{"compound": "Fe₁₄CoSi", "space_group": "Cmmm", "method": "r2SCAN meta-GGA", "volume [Å³/atom]": 11.6}
{"compound": "wolframite-type ScTaO₄", "method": "r²SCAN+rVV10", "phonon-screened binding energy Eb of the lowest-energy exciton [eV]": 0.1635, "radius of the lowest-energy exciton including ionic screening [angstrom]": 3.3, "ionic-screening reduction in Eb relative to its value with electronic screening only (lowest exciton, direct or indirect) [%]": 69, "energy below which phonons contribute 90% of the ionic screening [meV]": 104}
{"compound": "4Hb-TaS₂(0001) surface", "method": "r²SCAN+rVV10", "surface energy γ [J/m²]": 0.22}
{"compound": "CaLu2Co9", "space_group": "R-3m", "system": "(01-15) surface", "method": "r2SCAN meta-GGA", "surface energy γ [J/m²]": 1.88}
{"compound": "Cs₂TlFeF₆", "space_group": "Fm-3m", "method": "r²SCAN+U", "magnetic moment [μB per atom]": 0.00}
{"compound": "roquesite (CuInS₂)", "system": "temperature: 300", "expt.": "thermal conductivity 0.037 W/(cm K) (chalcopyrite)", "method": "Boltzmann equation in r²SCAN", "r2SCAN direction-averaged lattice thermal conductivity κL at 300 K [W/(m·K)]": 9.19, "lattice thermal conductivity along the least conductive direction at 300 K (BTE, r2SCAN) [W/(m·K)]": 8.97, "anisotropy factor κ_lat(max)/κ_lat(min) at T = 300 K from the BTE with the r2SCAN meta-GGA": 1.08, "average frequency-normalised phonon linewidth at 300 K (Boltzmann transport, r2SCAN) [%]": 1.83, "relative coherence contribution to the lattice thermal conductivity at 300 K (BTE, r2SCAN) [%]": 1.48}
{"compound": "inverse Heusler Fe₂CoGa(110) surface", "method": "r2SCAN meta-GGA", "WF [eV]": 4.66}
{"compound": "Gd₃GaO₆", "space_group": "Cmc2₁", "method": "r2SCAN meta-GGA", "remark": "the magnetic order is undecided", "largest atomic magnetic moment [μB]": 6.86, "spontaneous magnetization [T]": 0.00, "lowest energy among non-FM spin configurations, referenced to FM [meV per magnetic atom]": -3}
{"compound": "MgInGaTe4", "space_group": "I-4", "method": "r2SCAN meta-GGA", "ρ [g/cc]": 5.00, "signed distance to the hull of all other phases (positive above) [meV per atom]": 10, "E_coh [eV/atom]": 2.90}
{"compound": "AlSiCN", "space_group": "Pmn21", "system": "temperature: 300, grain: 20", "method": "Boltzmann equation in the hybrid HSE06", "HSE06-BTE ⟨κl⟩ at 300 K [W/(m·K)]": 264.14, "smallest eigenvalue of κ_lat (HSE06, phonon BTE, T = 300 K) [W/(m·K)]": 241.90, "κL,max/κL,min at 300 K (HSE06, BTE)": 1.26, "HSE06 mean relative line width of the phonon modes at 300 K from the Peierls-Boltzmann equation [%]": 0.18, "HSE06 BTE fraction of phonon thermal conductivity arising from intermode tunneling at 300 K [%]": 0.04, "isotropically averaged κph for 20 nm grains at 300 K at the HSE06 level [W/(m·K)]": 28.0}
{"compound": "Ni₁₅Zn₄Sb", "space_group": "P4/mmm", "method": "r2SCAN meta-GGA", "compression modulus [GPa]": 192}
{"compound": "SbSiTe₃", "space_group": "R-3", "expt.": "band gap 0.6 eV (powder, optical absorption edge)", "method": "HSE06 hybrid DFT", "theoretical smallest valence-to-conduction band separation at the same k-point [eV]": 1.33, "theoretical SOC-corrected band gap [eV]": 0.96, "ρ [g/cc]": 5.07, "signed distance to the hull of all other phases (positive above) [meV per atom]": -11}
{"compound": "brownmillerite-type Sr₂Fe₂O₅", "space_group": "Ima2", "method": "r²SCAN+U+rVV10, with HSE06's ε∞", "frequency of the highest optical mode at the Γ point (LO–TO splitting included) [cm^-1]": 722}
{"compound": "wurtz-stannite Cu₂MgSiS₄", "method": "r2SCAN meta-GGA", "compression modulus [GPa]": 80}
{"compound": "BaSrLaBiO₆", "space_group": "P-1", "method": "r2SCAN meta-GGA", "ρ [g/cc]": 6.73, "signed distance to the hull of all other phases (positive above) [meV per atom]": 11, "E_coh [eV/atom]": 5.30}
{"compound": "KIn2Sb2", "space_group": "P63/mmc", "method": "r²SCAN+rVV10", "spectral width of the hyperbolic region [eV]": 0.36, "chroma C*": 9, "CIELAB lightness": 62, "CIE a*": -1, "b* component in CIE L*a*b* color space": -9, "smallest principal value of ħω_p [eV]": 0.73}